DFT results

According to r²SCAN, HfSi6C7 (No. 44) has a mean atomic volume of 11.0 A^3/atom.

According to HSE, A15 Mo3Pt (No. 223) has a mean atomic volume of 15.2 A^3/atom. Experiment gives Mo3Pt (Pm-3n) a volume of 15.50 Å³/atom (diffraction).

According to PET-OMAD-S (machine-learned potential), La3SnN2 (I4/mmm) (at 3 GPa) has a mean atomic volume of 23.4 A^3/atom.

At the r2SCAN+rVV10 level, Mo3VS8 (No. 25) shows a mean atomic volume of 17.8 A^3/atom.

According to rev-vdW-DF2, WS2 (P-6m2) (at 2 GPa) has a mean atomic volume of 17.8 A^3/atom. When WS2 (R3m) at ambient pressure is measured, the volume is 17.74 Å³/atom (diffraction).

According to r²SCAN, Hf3Zn5 (No. 47) has a mean atomic volume of 16.8 A^3/atom.

At the r2SCAN+rVV10 level, CaAl2ZrO6 (No. 155) shows a mean atomic volume of 9.7 A^3/atom.

According to GAM, Hf2TiPd4P4 (No. 6) has a mean atomic volume of 15.6 A^3/atom.

At the SevenNet-l3i5 (machine-learned potential) level, LuCu2O4 (No. 88) shows a mean atomic volume of 10.7 A^3/atom.

At the GGA-PBEsol level, Mg2Al (C2/c) shows a mean atomic volume of 20.1 A^3/atom.

According to r²SCAN, Hf4CdC2As (P-6m2) has a mean atomic volume of 16.7 A^3/atom.

According to GGA-PBEsol, Hf3ZrRu4 (No. 69) has a mean atomic volume of 16.6 A^3/atom.